Computed values

[PBE+D3] tetragonal AgI [#129], (001) biaxial strain, ε = +3%: volume = 32 Å³ per atom; vs lab value: unstrained AgI (P6mm): volume = 34.45 Å³/atom (diffraction)
[HSE06] SnS, sheet, on the lattice of SnSe: theoretical smallest direct gap = 2.026 eV
[PBEsol] o-HfO2 [#29], (001) biaxial strain, ε = -2.4%: theoretical band gap = 4.4 eV; vs lab value: unstrained HfO2 (phase not stated): band gap = 5.8 eV (approximate value)
[PBEsol] rhombohedral ordered CdS0.6Se0.4 [#166]: formation energy = -0.5 eV per atom
[PBEsol] rhombohedral ordered Mg0.2Zn0.8O [#160], (0001) biaxial strain, ε = +3%: electron effective mass = 0.17 electron masses
[MACE-MPA-0 (machine-learned potential)] orthorhombic Nb2TaNa3O9 [#38]: lowest optical phonon at the zone centre (negative if imaginary) = 55.94 cm⁻¹
[PBE] PdNiGe [P4/nmm]: lattice constant a = 3.642 Å, lattice constant c = 6.294 Å, density = 9.459 g/cm³, mean distance to the nearest neighbour = 2.419 Å; vs lab value: a = 3.595, c = 6.272 Å (PbFCl type, X-ray diffraction), density = 9.74 g/cm³ (PbFCl type, X-ray density, X-ray diffraction)
[LDA] tetragonal ordered Sn0.0625Ge0.0625Si0.875 [#111]: theoretical smallest direct gap = 0.196 eV
[PET-OMat-S (machine-learned potential)] orthorhombic Co3Ru3Ta2 [#47]: lowest optical phonon at the zone centre (negative if imaginary) = 101.0 cm⁻¹
[r²SCAN] PtSnS2Se2, two-dimensional structure, uniaxial strain of +2% in the sheet plane, transverse to the shortest primitive vector, no Poisson relaxation: electron effective mass = 0.47 electron masses
[PBEsol] In3GaAl2N6 [P3m1], -1.2% biaxial strain in the (11-20) plane: electron effective mass = 0.12 electron masses
[PBEsol] tetragonal V4SrCs2O12 [#123], -3% uniaxial deformation along [001]: volume = 18 Å³ per atom; vs lab value: unstrained V4SrCs2O12 (P4/mmm): volume = 18.40 Å³/atom (diffraction)
[LDA] tetragonal WMgO4 [#141]: electron effective mass = 1.59 electron masses
[LDA] orthorhombic ordered W0.5Mo0.5N [#25], +0.75% uniaxial deformation along [010]: density of states within about 0.2 eV of the Fermi level = 0.521 states/eV per atom, mean Fermi velocity = 5.276 10⁵ m/s
[PBEsol] perite BiPbO2Cl, (100) biaxial strain, ε = -2%: longest distance from Cl to its first shell of neighbours = 3.593 Å, strain normal to the (100) plane = 0.996 %
[r²SCAN] orthorhombic Sb2O3 [#43]: hole mass (harmonic mean over directions) = 1.056 m_e
[GW (G₀W₀@PBE)] trigonal In3P2As [#156]: theoretical smallest direct gap = 0.840 eV
[PBE] rhombohedral ordered In0.8Al0.2Sb [#160]: formation energy = -0.1 eV per atom
[PBEsol] hexagonal GaZn5 [#187], -4.5% uniaxial deformation along [1-100] (remark: doubtful): energy relative to the unstrained cell = 8.298 meV/atom
[r²SCAN] hexagonal La5Sb3 [#193]: theoretical band gap = 0.0 eV
[PBE] alpha-PbO2-type TiO2, under biaxial strain of +3% in the (010) plane, other dimensions fixed: hole mass (harmonic mean over directions) = 1.571 m_e, energy relative to the unstrained cell = 26.77 meV/atom, mean in-plane stress, positive in tension = 13.36 GPa; vs lab value: unstrained TiO2 (anatase, I41/amd): hole mass = 0.8 m_e
[SevenNet-l3i5 (machine-learned potential)] tetragonal ordered InSb0.5P0.5 [#115]: elastic constant C44 = 24.12 GPa, Poisson's ratio (Hill average) = 0.302, Vickers hardness (empirical estimate) = 3.056 GPa, longitudinal speed of sound in a polycrystal = 3.754 km/s, transverse speed of sound in a polycrystal = 2.000 km/s, elastic Debye temperature = 210.9 K
[LDA] monoclinic Nb2Ta2AsN3 [#5]: formation energy = -0.9 eV per atom
[HSE06@PBE] hexagonal GaP, -2.4% uniaxial deformation along [0001]: theoretical smallest direct gap = 1.897 eV; vs lab value: GaP (P63mc): band gap = 2.19 eV (nanostructure, film, 10 K, photoluminescence excitation)
[GFN1-xTB (tight binding)] MoSe2, two-dimensional structure, -1.5% in-plane biaxial strain: theoretical band gap = 1.5 eV
[PET-OMat-S (machine-learned potential)] orthorhombic NbTa2N3 [#25] (remark: without LO-TO splitting): highest zone-center phonon = 662 cm⁻¹
[MACE-MPA-0 (machine-learned potential)] tetragonal Al3NiPtRu [#99]: volume = 13 Å³ per atom
[PBE] hexagonal ZnW6SiSe6 [#174], +0.75% uniaxial deformation along [0001]: lattice constant a = 8.264 Å, lattice constant c = 4.630 Å, density = 10.13 g/cm³, mean distance to the nearest neighbour = 2.667 Å, shortest distance from W to its first shell of neighbours = 2.597 Å, longest distance from W to its first shell of neighbours = 2.799 Å
[PBE] Ru2P3 [P63/mmc]: volume = 15 Å³ per atom
[r²SCAN] rhombohedral ZnCuSe2 [#160]: density of states within about 0.2 eV of the Fermi level = 0.482 states/eV per atom, mean Fermi velocity = 4.490 10⁵ m/s
[r²SCAN] tetragonal Al5Ag3 [#123], (001) biaxial strain, ε = +2%: strain normal to the (001) plane = -1.472 %
[PBE] Mn2Ir2SnSi [Pmn21], +1% biaxial strain in the (001) plane: volume = 16 Å³ per atom